{"compound": "Cd2Ge", "space_group": "Fm-3m", "method": "revTPSS", "DOS within ~0.2 eV of E_F [states/eV per atom]": 0.232, "⟨v_F⟩ [10⁵ m/s]": 9.536}
{"compound": "GaCs3P2", "space_group": "C2/c", "method": "PBE", "heat of formation [eV per atom]": -0.40}
{"compound": "ZrSSe", "system": "2D sheet", "method": "r²SCAN", "IP [eV]": 6.23}
{"compound": "MoNbTiSi6", "space_group": "P2", "method": "WC", "heat of formation [eV per atom]": -0.61}
{"compound": "W2S3Se", "system": "2D sheet", "method": "PBEsol", "mean NN distance [angstrom]": 2.418, "geometric thickness (center to center of the outermost atoms) [angstrom]": 3.291, "lattice parameter along the a axis [angstrom]": 3.177, "unit-cell parameter b [angstrom]": 5.498, "mean W-site bond distance (CN = 6) [angstrom]": 2.431}
{"compound": "ZnMgNa2", "space_group": "P6_3/mmc", "method": "LDA", "cell volume per atom [Å^3/atom]": 23.6}
{"compound": "InSc2YN4", "space_group": "Pmm2", "method": "PBE", "hole conductivity effective mass (directional harmonic mean) [m₀]": 0.373}
{"compound": "ZnTe", "space_group": "P6_422", "method": "MACE-MPA-0 (machine-learned potential)", "remark": "without LO-TO splitting", "maximum zone-center phonon frequency (no LO-TO splitting) [cm-1]": 178, "experimental value": "ZnTe (zinc blende, F-43m): highest zone-centre phonon 177 cm⁻¹ (single crystal, 300 K, off-resonance Raman)"}